Calculated properties

SnTiSSe₃ (space group #156), lattice fixed to that of SnGeSSe₃ | PBE | D(E) averaged from about 0.2 eV below to about 0.2 eV above EF 0.099 states/eV per atom
fcc Ir (space group #225) | r2SCAN | D(E) averaged from about 0.2 eV below to about 0.2 eV above EF 0.904 states/eV per atom | avg. Fermi velocity vF 7.981 10⁵ m/s | Voigt–Reuss–Hill shear modulus 238.3 GPa | Hill Young's modulus EH 590.6 GPa | elastic stiffness c11 634.4 GPa | elastic stiffness c12 249.6 GPa [observed: shear modulus = 210 GPa (fcc), Young's modulus = 528 GPa (fcc), C11 = 590 GPa (fcc), C12 = 242 GPa (fcc, 298 K)]
WCu (space group #166), lattice fixed to that of WNi | PBE | D(E) averaged from about 0.2 eV below to about 0.2 eV above EF 0.617 states/eV per atom | avg. Fermi velocity vF 5.656 10⁵ m/s
PtPd₂NiSi₄ (space group #6), -1% (001) biaxial strain | PBEsol | D(E) averaged from about 0.2 eV below to about 0.2 eV above EF 0.288 states/eV per atom
Zr2CN (space group C2/m), +2.4% biaxial strain in the (001) plane | PW91 | D(E) averaged from about 0.2 eV below to about 0.2 eV above EF 0.275 states/eV per atom
Pt₂LiAg₃H₄ (space group #5) | r2SCAN | D(E) averaged from about 0.2 eV below to about 0.2 eV above EF 0.107 states/eV per atom
SnC (space group #8) | PW91 (remark: doubtful) | D(E) averaged from about 0.2 eV below to about 0.2 eV above EF 0.337 states/eV per atom
Li₃Ga (space group #225) | PBE | D(E) averaged from about 0.2 eV below to about 0.2 eV above EF 0.401 states/eV per atom | avg. Fermi velocity vF 8.071 10⁵ m/s
Na₆ZnSn₂ (space group #12), +2.4% (010) biaxial strain | optB88-vdW | D(E) averaged from about 0.2 eV below to about 0.2 eV above EF 0.117 states/eV per atom
RbLaMn4As4 (space group C2/m), +6.75% shear strain between [010] and [001] | PBE (remark: doubtful) | D(E) averaged from about 0.2 eV below to about 0.2 eV above EF 0.233 states/eV per atom
ordered CuCoP₀.₅As₀.₅ (space group #99) | r2SCAN | D(E) averaged from about 0.2 eV below to about 0.2 eV above EF 0.545 states/eV per atom
ScZr2C3 (space group I4/mmm) | revTPSS | D(E) averaged from about 0.2 eV below to about 0.2 eV above EF 0.319 states/eV per atom
TiPtAl₂ (space group #225) | PBE | D(E) averaged from about 0.2 eV below to about 0.2 eV above EF 0.679 states/eV per atom | avg. Fermi velocity vF 2.913 10⁵ m/s | spin polarization near the Fermi level 64.30 % | Voigt–Reuss–Hill shear modulus 53.67 GPa | Hill Young's modulus EH 142.8 GPa | elastic stiffness c11 182.9 GPa
VPBr, two-dimensional structure, +1% equibiaxial in-plane strain | LDA | D(E) averaged from about 0.2 eV below to about 0.2 eV above EF 0.997 states/eV per atom
Pt₃PdGeSi₃ (space group #6), -1% (100) biaxial strain | PBE | D(E) averaged from about 0.2 eV below to about 0.2 eV above EF 0.248 states/eV per atom | ΔE vs. the undeformed cell 2.318 meV/atom | average in-plane stress (tensile positive) -2.409 GPa
Co2PdNiGe4 (space group Pm), +2% uniaxial strain along [010] | revTPSS | D(E) averaged from about 0.2 eV below to about 0.2 eV above EF 0.270 states/eV per atom
Cs₂LiGaI₆ (space group #123) | PBE | D(E) averaged from about 0.2 eV below to about 0.2 eV above EF 0.309 states/eV per atom
TaVO₄ (space group #65) | PBE | D(E) averaged from about 0.2 eV below to about 0.2 eV above EF 0.517 states/eV per atom | spin polarization near the Fermi level 94.60 % | maximum spin magnetic moment on a single atom 1.755 μ_B
TiVO4 (space group I-4m2) | PBEsol | D(E) averaged from about 0.2 eV below to about 0.2 eV above EF 0.542 states/eV per atom | spin polarization near the Fermi level 92.81 % | maximum spin magnetic moment on a single atom 0.958 μ_B
IrPtSi2 (space group P21/m), +0.75% biaxial strain in the (100) plane | PBEsol | D(E) averaged from about 0.2 eV below to about 0.2 eV above EF 0.134 states/eV per atom | ΔE vs. the undeformed cell 2.031 meV/atom | average in-plane stress (tensile positive) 3.030 GPa
MgAl (space group #166) | PBE (remark: doubtful: the k-mesh, or the interpolation on it, may be too coarse) | D(E) averaged from about 0.2 eV below to about 0.2 eV above EF 0.401 states/eV per atom | avg. Fermi velocity vF 11.99 10⁵ m/s
BaMnGe (space group P4/nmm), -1.6% biaxial strain in the (001) plane | vdW-DF-cx | D(E) averaged from about 0.2 eV below to about 0.2 eV above EF 0.526 states/eV per atom | maximum spin magnetic moment on a single atom 3.543 μ_B [observed: unstrained BaMnGe (P4/nmm): ordered moment = 3.7 μB (for Mn, by neutron diffraction)]
Mg₂AgCd (space group #225), +1% axial strain in the [111] direction | PBEsol | D(E) averaged from about 0.2 eV below to about 0.2 eV above EF 0.276 states/eV per atom | avg. Fermi velocity vF 12.60 10⁵ m/s | ΔE vs. the undeformed cell 0.548 meV/atom | tension-positive uniaxial stress 1.133 GPa
ordered Sn₀.₅Ge₀.₅ (space group #194) | LDA | D(E) averaged from about 0.2 eV below to about 0.2 eV above EF 0.513 states/eV per atom | avg. Fermi velocity vF 10.91 10⁵ m/s
BaPd2Bi2 (space group P4/mmm) | MS2 | D(E) averaged from about 0.2 eV below to about 0.2 eV above EF 0.454 states/eV per atom
ordered Mo₀.₅W₀.₅ (space group #123) | r2SCAN+rVV10 (remark: doubtful) | D(E) averaged from about 0.2 eV below to about 0.2 eV above EF 0.748 states/eV per atom
A15 Mo₃Ir, +1.5% (110) biaxial strain | PBEsol | D(E) averaged from about 0.2 eV below to about 0.2 eV above EF 1.213 states/eV per atom | ΔE vs. the undeformed cell 9.497 meV/atom | average in-plane stress (tensile positive) 6.640 GPa
MoWN2 (space group P-6m2) | PBE | D(E) averaged from about 0.2 eV below to about 0.2 eV above EF 0.529 states/eV per atom
InTe (space group #12), under 1.5 GPa pressure | PBE+D3(BJ) | D(E) averaged from about 0.2 eV below to about 0.2 eV above EF 0.311 states/eV per atom | avg. Fermi velocity vF 5.954 10⁵ m/s
ScAg₂Mg (space group #225), -1.2% (110) biaxial strain | PBEsol | D(E) averaged from about 0.2 eV below to about 0.2 eV above EF 0.655 states/eV per atom | avg. Fermi velocity vF 5.238 10⁵ m/s | ΔE vs. the undeformed cell 2.787 meV/atom | average in-plane stress (tensile positive) -2.020 GPa
AlCo2 (space group Fd-3m) | PBE | D(E) averaged from about 0.2 eV below to about 0.2 eV above EF 1.236 states/eV per atom | spin polarization near the Fermi level -54.17 % | maximum spin magnetic moment on a single atom 1.244 μ_B
B2 NiAl (space group Pm-3m), +1% uniaxial strain along [111] | LDA | D(E) averaged from about 0.2 eV below to about 0.2 eV above EF 0.396 states/eV per atom | avg. Fermi velocity vF 7.230 10⁵ m/s | ΔE vs. the undeformed cell 1.280 meV/atom | tension-positive uniaxial stress 3.546 GPa